formula & space group & system & observed & method & remark & average volume per atom [Å³/atom] \\
\hline
Hg2Zn3S2Te3 & R3m & +0.5% biaxial strain in the (10-10) plane & - & DFT-PBEsol & - & 26.9 \\
Cs1 Cu1 & Pm$\bar{3}$m, #221 & - & - & PET-MAD-S 1.6 (machine-learned potential) & - & 39.8 \\
Ni2AgGe & P4/mmm & - & - & DFT-PBEsol & - & 12.8 \\
Ag4 Ni1 Pd1 & Pmmm, #47 & - & - & DFT-HSE06 & - & 15.9 \\
Mn2HfGeN4 & Cm & - & - & DFT-HSE06 & not the ground state & 15.2 \\
Y4Fe4B3C & I4mm & - & - & PET-OMat-S (machine-learned potential) & doubtful: it relaxed to a cell whose proportions differ from the given one's by over 8% & 15.8 \\
Ir2 Mo1 Ti3 & Cmmm, #65 & +0.5% equibiaxial strain in (001) & - & MACE-MPA-0 (machine-learned potential) & - & 15.2 \\
In1 Na1 Se2 & P$\bar{3}$m1, #164 & - & In1 Na1 Se2 (R-3m): volume 23.79 Å³/atom (diffraction) & DFT-PBEsol & - & 23.9 \\
As6 Ga5 In1 & Pmm2, #25 & - & - & PET-OMat-S (machine-learned potential) & - & 24.7 \\
Ca4 S7 Se1 Sn2 & Pm, #6 & - & - & MACE-MPA-0 (machine-learned potential) & - & 23.7 \\
Na2CaGeCl6 & R3 & -2.25% biaxial strain in the (0001) plane & - & PET-OMAD-S (machine-learned potential) & - & 24.9 \\
ruthenium tetroxide (RuO$_{4}$) & C2/c, #15 & under 6 GPa & - & r2SCAN+D3(BJ)-ATM+SOC & - & 12.2 \\
anti-ThCr2Si2-type Gd$_{2}$BiO$_{2}$ & - & -0.5% strain applied along the [001] axis & - & DFT-r2SCAN & - & 20.8 \\
Ge1 Sc4 Sn3 Ta4 & I4mm, #107 & - & - & DFT-r2SCAN & - & 20.8 \\
SnPb5Si2 & Amm2 & - & - & DFT-PBEsol & - & 34.4 \\
In4 Ni1 & Pm$\bar{3}$m, #221 & - & - & DFT (LDA) & - & 23.3 \\